Simulation summary

Crystal	Symmetry	System	measured	Method	Result
cubic GaNiPtRh	#216	+2.25% biaxial strain in the (110) plane	-	PBEsol	density 13.16 g/cm³; mean distance to the nearest neighbour 2.554 Å; shortest distance from Rh to its first shell of neighbours 2.549 Å; longest distance from Rh to its first shell of neighbours 2.642 Å; strain normal to the (110) plane -2.134 %
cubic MgO6Sr2U	#225	-	-	PBEsol	formation energy -3.11 eV per atom
cubic Fe6NiPt	#225	+1.5% biaxial strain in the (110) plane	-	PBEsol	theoretical band gap 0.00 eV
scheelite lutetium orthovanadate	-	-1.2% biaxial strain in the (110) plane	unstrained LuVO4 (I41/amd): volume = 12.80 Å³/atom (298 K, diffraction)	r²SCAN	volume 11.2 Å³ per atom